{"formula": "Pt6ZrSc", "sg": "P4/mmm", "xc": "r2SCAN", "volume per atom [Å³/atom]": 16.0}
{"formula": "dimolybdenum carbide (Mo2C)", "sg": "P-31m", "xc": "r2SCAN", "volume per atom [Å³/atom]": 12.4}
{"formula": "Nb2Sr4O9", "sg": "P63/m", "xc": "r2SCANh", "volume per atom [Å³/atom]": 15.6}
{"formula": "Sc2AsS", "sg": "R-3m", "xc": "r2SCAN", "volume per atom [Å³/atom]": 19.1}
{"formula": "PtSc2", "sg": "Pnma", "xc": "r2SCAN", "volume per atom [Å³/atom]": 20.4, "experimental value": "volume 20.24 Å³/atom (diffraction)"}
{"formula": "Hg3Pd2Ba3", "sg": "Cmcm", "xc": "r2SCAN", "volume per atom [Å³/atom]": 30.1}
{"formula": "Pb2TiO9As2", "sg": "C2/c", "xc": "r2SCAN", "volume per atom [Å³/atom]": 13.3}
{"formula": "pyrite-type CdS2", "xc": "r2SCAN", "volume per atom [Å³/atom]": 21.3}
{"formula": "Fe2CrAl", "sg": "Fm-3m", "xc": "r2SCAN", "volume per atom [Å³/atom]": 12.0}
{"formula": "orthorhombic perovskite samarium orthoferrite", "xc": "r2SCAN+U", "volume per atom [Å³/atom]": 11.7, "experimental value": "volume 11.64 Å³/atom (296 K, diffraction)"}
{"formula": "γ-barium pentafluoroaluminate", "xc": "r2SCAN+rVV10", "volume per atom [Å³/atom]": 13.1, "experimental value": "volume 13.47 Å³/atom (diffraction)"}
{"formula": "Cd2OTe", "sg": "I-42d", "xc": "r2SCAN", "volume per atom [Å³/atom]": 23.8}
{"formula": "CuAgS3", "sg": "C2/c", "xc": "r2SCAN", "volume per atom [Å³/atom]": 19.6}
{"formula": "In3Ti10Sb3", "sg": "P-62m", "xc": "r2SCAN", "volume per atom [Å³/atom]": 18.9}
{"formula": "ThRhSb", "sg": "F-43m", "xc": "HSE06", "volume per atom [Å³/atom]": 24.7}
{"formula": "MgCaLiSiN3", "sg": "C2/m", "xc": "r2SCAN", "volume per atom [Å³/atom]": 11.6}
{"formula": "white phosphorus", "sg": "P-1", "xc": "r2SCAN+rVV10", "volume per atom [Å³/atom]": 26.1, "experimental value": "volume 26.47 Å³/atom (158 K, diffraction)"}
{"formula": "Ag5InSn", "sg": "P21/m", "xc": "r2SCAN", "volume per atom [Å³/atom]": 18.9}
{"formula": "Ag2MgGeTe4", "sg": "I-42m", "xc": "r2SCAN+rVV10", "volume per atom [Å³/atom]": 31.5}
{"formula": "pseudobrookite cobalt dititanate", "xc": "PBEsol", "volume per atom [Å³/atom]": 11.2}
{"formula": "Zr2HfC3", "sg": "P-3m1", "xc": "r2SCAN", "volume per atom [Å³/atom]": 12.9}
{"formula": "Na3BiMg2O6", "sg": "C2/m", "xc": "r2SCAN+rVV10", "volume per atom [Å³/atom]": 11.4}
{"formula": "lead sulfide (PbS)", "sg": "Pnma", "xc": "r2SCAN+rVV10", "volume per atom [Å³/atom]": 26.2, "experimental value": "PbS (Fm-3m): volume 25.86 Å³/atom (120 K, diffraction)"}
{"formula": "(CH3NH3)2ZnBr4", "sg": "Cmce", "xc": "HSE06+D3", "volume per atom [Å³/atom]": 13.2}
{"formula": "Ca3Tl4O9", "sg": "Cm", "xc": "r2SCAN0", "volume per atom [Å³/atom]": 13.7}
{"formula": "Ba3AsP2", "sg": "P-62m", "xc": "HSE06", "volume per atom [Å³/atom]": 34.3}
{"formula": "AlSiP", "sg": "R3m", "xc": "r2SCAN", "volume per atom [Å³/atom]": 20.5}
{"formula": "PdFe2", "sg": "Fd-3m", "xc": "r2SCAN", "volume per atom [Å³/atom]": 13.1}
{"formula": "CdLuRbTe3", "sg": "Cmcm", "xc": "r2SCAN+rVV10", "volume per atom [Å³/atom]": 34.3}
{"formula": "PdSr", "sg": "Pm-3m", "xc": "r2SCAN+rVV10", "volume per atom [Å³/atom]": 24.9}
{"formula": "Ti6C5", "sg": "P-3m1", "xc": "PBEsol", "volume per atom [Å³/atom]": 10.8}
{"formula": "VSbO5", "sg": "C2/c", "xc": "r2SCAN+U", "volume per atom [Å³/atom]": 13.8}